{"formula": "monoclinic Gd2O3", "sg": "C2/m", "case": "-3.6% biaxial strain in the (001) plane, other dimensions held", "xc": "DFT-PBEsol", "magnetic moment [μB per atom]": 2.8}
{"formula": "WCu₂S₄", "case": "free-standing 2D crystal, +4% uniaxial strain in its plane, at right angles to a shortest lattice vector, other dimensions held", "xc": "PW91+U", "E_vac − E_CBM [eV]": 4.3}
{"formula": "AlGa₂As₃", "sg": "No. 44", "case": "+3% biaxial strain in the (001) plane", "xc": "GFN1-xTB (tight binding)", "average volume per atom [Å3/atom]": 24}
{"formula": "KAgTe", "sg": "P4/nmm", "xc": "PET-MAD-S 1.6+D3(BJ) (machine-learned potential)", "elastic tensor component C44 [GPa]": 9.55}
{"formula": "Zr₂SiN₄", "sg": "No. 74", "xc": "MACE-MPA-0 (machine-learned potential)", "remark": "without LO-TO splitting", "highest phonon wavenumber at q = 0 (without LO–TO splitting) [cm-1]": 660}
{"formula": "LaSbTe₃", "sg": "No. 11", "xc": "DFT (LDA)", "formation energy from the elements [eV per atom]": -0.7}
{"formula": "MoHfNb₂S₄Se₄", "case": "free-standing 2D crystal", "xc": "DFT-PBE", "remark": "doubtful", "E_vac − E_CBM [eV]": 5.6}
{"formula": "Ca₈Sb₄OH₂", "sg": "No. 139", "xc": "vdW-DF", "formation energy from the elements [eV per atom]": -1.4}
{"formula": "Pb3SnTe4", "sg": "P4/mmm", "xc": "DFT-PBE", "calculated E_g (direct) [eV]": 0.431}
{"formula": "LiKH₂Te₂", "sg": "No. 6", "xc": "MACE-MPA-0 (machine-learned potential)", "lowest Γ-point phonon frequency excluding acoustic modes (imaginary reported as negative) [cm-1]": 33.16}
{"formula": "Sn₂PbZn₃P₆", "sg": "No. 115", "case": "-3.6% biaxial strain in the (100) plane", "xc": "SevenNet-l3i5 (machine-learned potential)", "E(ε) − E(0) [meV/atom]": 21.93, "average in-plane normal stress (+ tensile, − compressive) [GPa]": -4.098}
{"formula": "CrCuO₂", "sg": "No. 12", "xc": "PET-OMat-S (machine-learned potential)", "remark": "doubtful", "average volume per atom [Å3/atom]": 11, "lab value": "CrCuO2 (R-3m): volume = 10.91 Å³/atom (diffraction)"}
{"formula": "GaCuSSe", "sg": "No. 9", "case": "-1.2% biaxial strain in the (100) plane", "xc": "DFT-PBE", "cell length a [Å]": 7.847, "length of lattice vector b [Å]": 7.743, "lattice constant c [Å]": 6.642, "ρ [g/cm3]": 4.894, "average distance from each atom to its closest neighbor [Å]": 2.340, "smallest first-neighbour distance of selenium [Å]": 2.439}
{"formula": "YCaNa₃Se₄", "sg": "No. 215", "xc": "SevenNet-l3i5 (machine-learned potential)", "longitudinal acoustic velocity (polycrystalline average) [km/s]": 3.940, "transverse wave speed c_T in a polycrystalline solid [km/s]": 1.940, "Debye temperature from elastic constants [K]": 205.4}
{"formula": "CrBaSb₂", "sg": "No. 139", "case": "-2.25% uniaxial strain along [001]", "xc": "DFT-PBEsol", "cell length a [Å]": 4.345, "lattice constant c [Å]": 24.02, "ρ [g/cm3]": 6.339, "average distance from each atom to its closest neighbor [Å]": 2.981, "smallest first-neighbour distance of chromium [Å]": 2.688, "longest Cr–X distance (X = first-shell neighbor) [Å]": 3.072}
{"formula": "CrTi₂Si₆", "sg": "No. 21", "xc": "DFT (LDA)", "D(E) averaged from about 0.2 eV below to about 0.2 eV above E_F [states/eV per atom]": 0.366}
{"formula": "CsCl-type MgRh", "sg": "Pm-3m", "xc": "MACE-MPA-0 (machine-learned potential)", "average volume per atom [Å3/atom]": 15, "lab value": "volume = 14.88 Å³/atom (diffraction)"}
{"formula": "MnBaAsCl", "sg": "No. 8", "case": "+3.6% biaxial strain in the (001) plane", "xc": "vdW-DF-C09", "max. atomic spin moment m_s [Bohr magnetons]": 4.216, "E(ε) − E(0) [meV/atom]": 15.28, "average in-plane normal stress (+ tensile, − compressive) [GPa]": 2.377}
{"formula": "Ni₆PtFe", "sg": "No. 225", "xc": "MACE-MPA-0 (machine-learned potential)", "formation energy from the elements [eV per atom]": -0.1}
{"formula": "Lu2AgTl", "sg": "Fm-3m", "case": "at 6 GPa", "xc": "DFT (r2SCAN)", "average volume per atom [Å3/atom]": 22}
{"formula": "HfSrO₃", "sg": "No. 63", "xc": "DFT-PBE", "remark": "doubtful: it includes the strain energy of another functional's geometry", "formation energy from the elements [eV per atom]": -3.4, "lab value": "HfSrO3 (Pnma): formation enthalpy = -1784 kJ/mol (298 K, Kubaschewski's thermochemical tables)"}
{"formula": "Cs2BaV4O12", "sg": "P4/mmm", "xc": "PBE+U", "average volume per atom [Å3/atom]": 21}
{"formula": "AlGaBAs₃", "sg": "No. 20", "xc": "DFT-PBE", "cell length a [Å]": 5.485, "length of lattice vector b [Å]": 16.14, "lattice constant c [Å]": 5.406, "ρ [g/cm3]": 4.611, "average distance from each atom to its closest neighbor [Å]": 2.246}
{"formula": "GaSc₄N₅", "sg": "No. 166", "xc": "DFT-PBE", "m_e* [m0]": 0.32}
{"formula": "Zr₃HfN₄", "sg": "No. 166", "case": "-2.25% uniaxial strain along [0001]", "xc": "DFT-PBEsol", "D(E) averaged from about 0.2 eV below to about 0.2 eV above E_F [states/eV per atom]": 0.300, "uniaxial stress (+ tensile, − compressive) [GPa]": -7.441}
{"formula": "NiPtCu₂", "sg": "No. 65", "xc": "DFT (LDA)", "magnetic moment [μB per atom]": 0.1}
{"formula": "RuAl2", "sg": "Fddd", "xc": "DFT-PBEsol", "remark": "doubtful: the gap is so narrow that the bands may be crossed or inverted", "calculated E_g (direct) [eV]": 1.209}
{"formula": "AgIn", "sg": "P-6m2", "xc": "MACE-MPA-0 (machine-learned potential)", "average volume per atom [Å3/atom]": 21}
{"formula": "NbW2CN2", "sg": "C2", "case": "+1.5% shear strain between [100] and [010]", "xc": "DFT (LDA)", "D(E) averaged from about 0.2 eV below to about 0.2 eV above E_F [states/eV per atom]": 0.296}
{"formula": "Ge3Si", "sg": "P-4m2", "case": "+2% uniaxial strain along [001], other dimensions held", "xc": "DFT-PBE", "remark": "without LO-TO splitting", "highest phonon wavenumber at q = 0 (without LO–TO splitting) [cm-1]": 375}
{"formula": "Li₄AsH", "sg": "No. 88", "case": "-0.75% uniaxial strain along [001]", "xc": "r2SCAN+D3(BJ)-ATM", "remark": "without LO-TO splitting", "highest phonon wavenumber at q = 0 (without LO–TO splitting) [cm-1]": 964}
{"formula": "delta-MoN", "sg": "No. 186", "case": "-2% biaxial strain in the (0001) plane", "xc": "DFT-PBE", "D(E) averaged from about 0.4 eV below to about 0.4 eV above E_F [states/eV per atom]": 0.430, "E(ε) − E(0) [meV/atom]": 16.56, "average in-plane normal stress (+ tensile, − compressive) [GPa]": -12.88}